{"formula": "TiTaAlC", "sg": "P3̄m1, trigonal", "case": "P-3m1 order with 0% unlike pairs", "xc": "RPBE", "mean density of states in a window of roughly ±0.4 eV centred on EF [states/eV per atom]": 0.316}
{"formula": "CuVSSe", "sg": "Pmm2", "case": "-1% biaxial strain in the (001) plane", "xc": "GGA-PBEsol", "atomic volume [Å³ per atom]": 19.4}
{"formula": "antifluorite Rh₂P", "xc": "GGA-PBEsol", "c44 [GPa]": 52.46, "Poisson's ratio (Hill)": 0.336, "polycrystalline longitudinal elastic wave velocity vl [km/s]": 6.263, "transverse acoustic velocity vT in polycrystalline form [km/s]": 3.115, "elastic Debye temperature θD [K]": 432.8}
{"formula": "MoS₂", "case": "two-dimensional (2D) nanosheet, +2.4% biaxial strain in its plane", "xc": "non-SCC DFTB+LJ (tight binding)", "lowest optical phonon frequency at Γ (imaginary shown as negative) [cm-1]": 479.5}
{"formula": "α-PbF₂", "sg": "Pnma, orthorhombic", "measured": "a = 6.427, b = 3.891, c = 7.636 Å (diffraction, on the paper's own axes), density 8240 kg/m³ (orthorhombic, 298 K)", "xc": "GGA-PBEsol", "length of lattice vector a [angstrom]": 6.408, "b-axis length [angstrom]": 3.864, "lattice parameter c [angstrom]": 7.664, "ρ [g cm⁻³]": 8.583, "mean nearest-neighbour distance [angstrom]": 2.425}
{"formula": "GaAlAsSb", "sg": "P3m1, trigonal", "case": "-1.5% biaxial strain in the (0001) plane, other dimensions held", "xc": "GGA-PBE", "remark": "without LO-TO splitting", "top zone-centre optical mode [cm-1]": 354}
{"formula": "InAlO3", "sg": "P63/mmc", "case": "+2% biaxial strain in the (10-10) plane", "xc": "PET-OMAD-S (machine-learned potential)", "remark": "without LO-TO splitting", "top zone-centre optical mode [cm-1]": 705}
{"formula": "α-Ti₃C₂Si", "case": "-1.5% biaxial strain in the (0001) plane", "xc": "GGA-PBE", "mean density of states in a window of roughly ±0.4 eV centred on EF [states/eV per atom]": 0.314, "ΔE vs. the undeformed cell [meV atom⁻¹]": 7.094, "direction-averaged in-plane stress σip (positive for tension) [GPa]": -6.269}
{"formula": "Cd2AuAg", "sg": "Fm-3m", "xc": "LDA", "mean density of states in a window of roughly ±0.2 eV centred on EF [states/eV per atom]": 0.239, "average Fermi velocity [10⁵ m/s]": 14.79}
{"formula": "CaHf₂O₅", "sg": "Cmcm, orthorhombic", "xc": "SevenNet-l3i5 (machine-learned potential)", "formation enthalpy [eV/atom]": -3.44}
{"formula": "Bi₂S₃", "case": "two-dimensional (2D) nanosheet, +2% biaxial strain in its plane", "xc": "PBE0@PBE", "computed energy gap [eV]": 2.14}
{"formula": "wurtzite BN", "case": "+2% biaxial strain in the (0001) plane", "measured": "unstrained BN (F-43m): volume 5.91 Å³/atom (diffraction)", "xc": "r²SCAN", "atomic volume [Å³ per atom]": 6.1}
{"formula": "Zn₃VN₃", "sg": "P6₃/mmc, hexagonal", "xc": "WC", "average electron effective mass [m₀]": 0.16}
{"formula": "Se", "sg": "P3₁21, trigonal", "case": "-2% uniaxial strain along [11-20]", "measured": "unstrained Se (P3221): smallest direct gap 1.95 eV (at an unstated temperature)", "xc": "r²SCAN+D3(BJ)", "remark": "doubtful: it relaxed to a cell whose proportions differ from the given one's by over 8%", "computed minimum direct band gap [eV]": 1.195}
{"formula": "Fe₃Mn₂Ni₇", "sg": "Pmmm, orthorhombic", "xc": "MACE-MPA-0 (machine-learned potential)", "GH [GPa]": 98.03, "aggregate Young's modulus Y (VRH) [GPa]": 247.8}
{"formula": "Pd₆Ge₂Si", "sg": "P6̄2m, hexagonal", "case": "P-62m order with 42% unlike pairs", "xc": "GGA-PBEsol", "remark": "doubtful: it includes the strain energy of another functional's geometry", "total energy minus that of the P6̄2m configuration in which 50% of pairs are unlike [meV atom⁻¹]": 33.19}
{"formula": "In₄AlP₂As₃", "sg": "R3m, rhombohedral", "xc": "GGA-PBE", "formation enthalpy [eV/atom]": -0.27}
{"formula": "HfRu₂MoO₈", "sg": "P2/m, monoclinic", "xc": "GGA-PBE", "mean density of states in a window of roughly ±0.4 eV centred on EF [states/eV per atom]": 0.724}
{"formula": "InAl4P5", "sg": "R3m", "case": "+1% uniaxial strain along [0001]", "xc": "TPSS", "computed energy gap [eV]": 1.11}
{"formula": "ThAu₂Ge₂", "sg": "P4/nmm, tetragonal", "xc": "r²SCAN", "atomic volume [Å³ per atom]": 20.6}
{"formula": "ordered Hf₀.₅Zr₀.₅O₂", "sg": "P4̄m2, tetragonal", "xc": "rev-vdW-DF2", "remark": "without LO-TO splitting", "top zone-centre optical mode [cm-1]": 654}
{"formula": "ordered Zr₀.₄Ti₀.₆N", "sg": "R3̄m, rhombohedral", "case": "+3% shear strain between [0001] and [1-100]", "xc": "LDA", "mean density of states in a window of roughly ±0.2 eV centred on EF [states/eV per atom]": 0.375, "ΔE vs. the undeformed cell [meV atom⁻¹]": 6.416, "τ [GPa]": 6.809}
{"formula": "ordered Sn₀.₁₂₅Si₀.₃₇₅Ge₀.₅", "sg": "Pmm2, orthorhombic", "case": "-1% biaxial strain in the (001) plane", "xc": "PBE0@PBE", "computed energy gap [eV]": 1.34}
{"formula": "smithsonite (ZnCO₃)", "measured": "highest zone-centre phonon 1408 cm⁻¹ (powder, Raman)", "xc": "GGA-PBEsol", "remark": "without LO-TO splitting", "top zone-centre optical mode [cm-1]": 1401}
{"formula": "Ir5Sn7", "sg": "I4mm", "xc": "LDA", "remark": "doubtful", "mean density of states in a window of roughly ±0.4 eV centred on EF [states/eV per atom]": 0.380}
{"formula": "FeIrP", "sg": "Amm2, orthorhombic", "case": "-3% biaxial strain in the (001) plane", "xc": "GGA-PBE", "length of lattice vector a [angstrom]": 3.557, "b-axis length [angstrom]": 10.20, "lattice parameter c [angstrom]": 6.239, "ρ [g cm⁻³]": 12.28, "mean nearest-neighbour distance [angstrom]": 2.245, "smallest first-neighbour distance of iridium [angstrom]": 2.253}
{"formula": "Na₂CoGeO₄", "sg": "Pmn2₁, orthorhombic", "case": "spins ferromagnetic", "xc": "mBJ", "net magnetic moment μ [μB/atom]": 0.38}
{"formula": "ordered GaP₀.₆As₀.₄", "sg": "I4̄m2, tetragonal", "xc": "GGA-PBEsol", "ρ [g cm⁻³]": 4.659, "mean nearest-neighbour distance [angstrom]": 2.381, "length of lattice vector a [angstrom]": 3.910, "lattice parameter c [angstrom]": 27.58, "mean distance between the gallium site and the 4 closest atoms [angstrom]": 2.393}
{"formula": "ScGe₂SbS₅", "case": "two-dimensional (2D) nanosheet, +2% uniaxial strain along a shortest lattice vector", "xc": "LDA", "remark": "doubtful", "ionization energy [eV]": 6.71}
{"formula": "InAlN2", "sg": "P-6m2", "xc": "r²SCAN", "atomic volume [Å³ per atom]": 12.6}
{"formula": "NiAl₅", "sg": "C2/m, monoclinic", "case": "+4.5% biaxial strain in the (001) plane", "xc": "GGA-PBEsol", "mean density of states in a window of roughly ±0.2 eV centred on EF [states/eV per atom]": 0.428, "direction-averaged in-plane stress σip (positive for tension) [GPa]": 5.004}
{"formula": "SrBaRu₂O₆", "sg": "P4/mmm, tetragonal", "case": "-1% biaxial strain in the (001) plane", "xc": "GGA-PBEsol", "length of lattice vector a [angstrom]": 3.907, "lattice parameter c [angstrom]": 7.944, "ρ [g cm⁻³]": 7.162, "mean nearest-neighbour distance [angstrom]": 2.120, "smallest first-neighbour distance of strontium [angstrom]": 2.739, "maximum first-shell bond length around strontium [angstrom]": 2.763}